SrGa6 (Pm-3m), on the lattice of KGa6 / DFT-LDA / calculated band gap: 0.0 eV
Ni (Fm$\bar{3}$m, #225), +1% biaxial strain in the (110) plane / GGA-PBEsol / atomic volume: 11 Å³ per atom [lab value: unstrained Ni (Fm-3m): volume = 10.94 Å³/atom (diffraction)]
F$_{8}$GaNb (Amm2, #38), on the lattice of InNbF8 / evGW0@r²SCAN / calculated band gap: 8.4 eV
CdPbS$_{4}$Tl$_{2}$ (I$\bar{4}$2m, #121) / r2SCAN meta-GGA / C$_{13}$: 15.71 GPa / C$_{33}$: 85.10 GPa / C$_{44}$: 8.47 GPa / Voigt-Reuss-Hill Poisson ratio ν$_{VRH}$: 0.313 / polycrystalline longitudinal sound velocity: 2.635 km s⁻¹ / polycrystalline shear wave velocity: 1.373 km s⁻¹
InYZn (P$\bar{6}$2m, #189) / r2SCAN meta-GGA / DOS near E$_{F}$ (about ±0.2 eV): 0.143 states/eV per atom / energy relative to the C2/m phase: 30.26 meV/atom
Ba2Pd6SiAs (R-3m) / GGA-PBEsol (remark: without LO-TO splitting) / highest-frequency Γ mode without LO–TO splitting: 426 cm^-1
La4Au3Pb (Pmm2) / r²SCAN+SOC / calculated band gap: 0.0 eV
CoIr$_{8}$ (I4/mmm, #139) / GGA-PBEsol / DOS near E$_{F}$ (about ±0.2 eV): 0.989 states/eV per atom / isotropic shear modulus μ (Hill approximation): 230.0 GPa / Young's modulus (Voigt–Reuss–Hill average): 573.0 GPa / C$_{11}$: 707.5 GPa / C$_{12}$: 168.1 GPa / C$_{13}$: 251.3 GPa
Cd3S2Te (Cc) / optB88-vdW (remark: doubtful: it includes the strain energy of another functional's geometry) / energy relative to the Imm2 ordering: -1.763 meV/atom
BaO$_{8}$SrZr$_{3}$ (Cm, #8) / r2SCAN meta-GGA (remark: doubtful) / hole eff. mass (directional harmonic avg.): 3.365 m0
F (R$\bar{3}$m, #166) / r²SCAN+D4 / average electron effective mass: 1.90 m0
SbICl6 (P-421m) / DFT-LDA / calculated band gap: 0.6 eV